{"formula": "rock-salt KCl", "sg": "Fm-3m", "xc": "DFT (LDA)", "mean atomic volume [Å3/atom]": 28.3, "measured": "volume = 31.15 Å³/atom (diffraction)"}
{"formula": "monoclinic CoFe", "sg": "P21/m", "xc": "EAM (force field)", "mean atomic volume [Å3/atom]": 11.4, "measured": "CoFe (Pm-3m): volume = 11.66 Å³/atom (diffraction)"}
{"formula": "Au", "xc": "DFT-PBEsol", "mean atomic volume [Å3/atom]": 17.3, "measured": "volume = 16.96 Å³/atom (diffraction)"}
{"formula": "trigonal AlBNP", "sg": "P3m1", "xc": "DFT-r2SCAN", "mean atomic volume [Å3/atom]": 11.4}
{"formula": "beta-Si3N4", "sg": "P63/m", "case": "ε_[1-100] = +2.4%, uniaxial", "xc": "DFT-PBEsol", "mean atomic volume [Å3/atom]": 10.6, "measured": "unstrained Si3N4 (P63/m): volume = 10.39 Å³/atom (200 K, diffraction)"}
{"formula": "Nb3Mo3Al2", "sg": "Pmm2", "case": "+1.6% uniaxial strain along [100]", "xc": "PET-MAD-S 1.6 (machine-learned potential)", "mean atomic volume [Å3/atom]": 16.4}
{"formula": "monoclinic Ag2GeO2", "sg": "C2/c", "case": "ε_[001] = +1%, uniaxial", "xc": "MACE-MPA-0 (machine-learned potential)", "mean atomic volume [Å3/atom]": 16.5}
{"formula": "GeSi5N8", "sg": "Pm", "xc": "PET-MAD-S 1.6 (machine-learned potential)", "mean atomic volume [Å3/atom]": 10.7}
{"formula": "NbWSSe3", "sg": "P3m1", "case": "+1% biaxial strain in the (0001) plane", "xc": "GFN1-xTB (tight binding)", "mean atomic volume [Å3/atom]": 18.1}
{"formula": "tetragonal B2PN", "sg": "P-4m2", "case": "(001)-plane biaxial strain: -2.4%", "xc": "GFN1-xTB (tight binding)", "mean atomic volume [Å3/atom]": 8.6}
{"formula": "hexagonal LaRu3Sn2", "sg": "P6/mmm", "xc": "DFT-PBE", "mean atomic volume [Å3/atom]": 20.4}
{"formula": "MgCu2 Laves phase", "xc": "vdW-DF", "mean atomic volume [Å3/atom]": 15.1, "measured": "volume = 14.42 Å³/atom (diffraction)"}
{"formula": "2H-Si0.5Ge0.5", "xc": "DFT-PBEsol", "mean atomic volume [Å3/atom]": 21.2}
{"formula": "Hg4MgSeTe4", "sg": "I-4", "case": "-1.5% uniaxial strain along [110]", "xc": "DFT-PBE", "mean atomic volume [Å3/atom]": 34.9}
{"formula": "tetragonal Ge2Si", "sg": "I-4m2", "case": "(110)-plane biaxial strain: -1%", "xc": "DFT-r2SCAN", "mean atomic volume [Å3/atom]": 21.5}
{"formula": "trigonal Cu2ZnSnO4", "sg": "P-3m1", "case": "(0001)-plane biaxial strain: -1.5%", "xc": "SevenNet-0 (machine-learned potential)", "mean atomic volume [Å3/atom]": 13.4}
{"formula": "orthorhombic TaNbS5", "sg": "Pmm2", "xc": "DFT-PBEsol", "mean atomic volume [Å3/atom]": 26.8}
{"formula": "rhombohedral LiFe6Ge3Si", "sg": "R3m", "case": "ε_[0001] = -3.6%, uniaxial", "xc": "MACE-MPA-0 (machine-learned potential)", "mean atomic volume [Å3/atom]": 12.4}
{"formula": "alpha-LiAlO2", "sg": "R-3m", "case": "ε_[0001] = -0.5%, uniaxial", "xc": "rigid-ion Morse (force field)", "mean atomic volume [Å3/atom]": 7.9, "measured": "unstrained LiAlO2 (P41212): volume = 10.43 Å³/atom (345 K, diffraction)"}
{"formula": "3R-MoSe2", "case": "(0001)-plane biaxial strain: +1.5%", "xc": "r²SCAN+rVV10", "mean atomic volume [Å3/atom]": 21.1}
{"formula": "trigonal MgHgZn2O4", "sg": "P3m1", "xc": "MACE-MPA-0 (machine-learned potential)", "mean atomic volume [Å3/atom]": 13.7}
{"formula": "omeiite (OsAs2)", "sg": "Pnnm", "xc": "DFT-PBE", "mean atomic volume [Å3/atom]": 17.4, "measured": "volume = 16.82 Å³/atom (diffraction)"}
{"formula": "nichromite (NiCr2O4)", "case": "ε_[001] = -0.75%, uniaxial", "xc": "rigid-ion Morse (force field)", "mean atomic volume [Å3/atom]": 10.5, "measured": "unstrained NiCr2O4 (Fd-3m): volume = 10.24 Å³/atom (302 K, diffraction)"}
{"formula": "ThCr2Si2-type BaCo2As2", "xc": "DFT-PBE", "mean atomic volume [Å3/atom]": 19.9}